Calculated properties

With DFT-LDA, we obtain for Ge2In2O5 (P-3m1) an average volume per atom of 13.0 Å³ per atom.

With PET-MAD-S 1.6 (machine-learned potential), we obtain for silica (Pna21) an average volume per atom of 14.6 Å³ per atom. When SiO2 (P3121) is measured, the volume is 12.56 Å³/atom (diffraction).

With PET-MAD-S 1.6+D3(BJ) (machine-learned potential), we obtain for B2 rubidium iodide ((001) plane strained biaxially by +1%) an average volume per atom of 42.6 Å³ per atom. In experiments on unstrained RbI (Fm-3m), the volume is 49.21 Å³/atom (diffraction).

With DFT-LDA, we obtain for GaB3N3As (Cm) (remark: doubtful: the gap is so narrow that the bands may be inverted) a conduction-band effective mass of 0.70 m_e.